At the r2SCAN+rVV10 level, clinohedrite (CaZnSiO4·H2O) shows a formation energy of -2.3 eV per atom.
According to r2SCAN+rVV10, ordered Mg0.5Cd0.5Se (space group Pmn21) has a net magnetic moment of 0.0 μB per atom.
At the DFT-HSE06 level, chalcopyrite magnesium silicon arsenide shows a calculated band gap of 1.8 eV. In the lab, it shows a band gap of 1.83 eV.
According to r2SCAN, for the best-conducting or the mean polarisation, intermetallic Nd2Cu2Cd (space group Cmmm) (remark: above a zero of ε1 at 4.16 eV that is too damped to count) has an energy of the lowest plasmon for the best-conducting or the mean polarisation of 12.17 eV.
At the DFT-PBEsol level, B2 FeCo (space group Pm-3m) shows a mean spin polarisation of a current that phonons alone scatter of 94 %, a largest spin polarisation along any direction of a current that phonons alone scatter of 94 %, a size of the mean spin polarisation of a current that phonons alone scatter of 94 % and a phonon-limited resistivity at 300 K along the best direction of 2.44 μΩ cm.
At the DFT-r2SCAN level, the (33-1) surface of Cu2InS3 (copper indium sulfide) (space group Cc) shows a surface energy of 0.6 J/m².
According to Boltzmann equation in r2SCAN+U, Mg3NiO4 (space group Pm-3m) (remark: without scattering by spins) has a ratio of the best direction's lattice thermal conductivity to the worst's at 300 K by the Boltzmann equation in r2SCAN+U of 1.00.
At the DFT-r2SCAN level, In2W3O12 (space group Pbcn) shows a calculated Kane energy of the transition across the least direct gap of 0.01 eV.
According to DFT-r2SCAN, NbWB2 (space group Amm2) has a width of the hyperbolic range of photon energy of 0.00 eV, a chroma C* of 4, a lightness L* of 77, a redness a* of 2, a yellowness b* of 4 and a least plasma energy over polarisations of 5.53 eV.
At the DFT-r2SCAN level, Hf2Ti2C3 (hafnium titanium carbide) (space group C2/m) shows a formation energy of -1.0 eV per atom.
At the DFT-r2SCAN level, U2Co3Ge (uranium cobalt germanide) (space group P63/mmc) (remark: the magnetic order is undecided) shows a largest atomic moment of 1.01 μB, a magnetisation of 0.00 T and a size of the spin polarisation at Fermi level of 0.00 %.
At the DFT-r2SCAN level, CaF2 (space group Pnma) shows a density of 3.52 g/cm³, an energy above competing phases of 35 meV/atom and a cohesive energy of 5.49 eV/atom. When CaF2 (Fm-3m) is measured, the cohesive energy is 370 kcal/mol (total bonding energy per mole of formula units). When CaF2 (cubic, Fm-3m) is measured, the density is 3.18 g/cm³ (293 K).
According to r2SCAN+rVV10, with independent particles, Sc4SbTe3 (space group P63/mmc) has a film's extinction coefficient k at 365 nm of 1.49 and a film's refractive index n at 365 nm of 2.81.
According to DFT-HSE06, Ag3AsS3 (silver thioarsenite) (space group C2/c) has a volume of 23 Å³ per atom. In the lab, it shows a volume of 21.45 Å³/atom (diffraction).
At the DFT-HSE06 level, chalcopyrite BeGeAs2 shows an electronic permittivity of 10.58, a lowest optical vibration at Γ of 107 cm⁻¹ and a highest vibration at Γ, with the longitudinal shift of 559 cm⁻¹.
At the DFT-r2SCAN level, intermetallic YNiZn (space group P-62m) shows a formation energy of -0.4 eV per atom.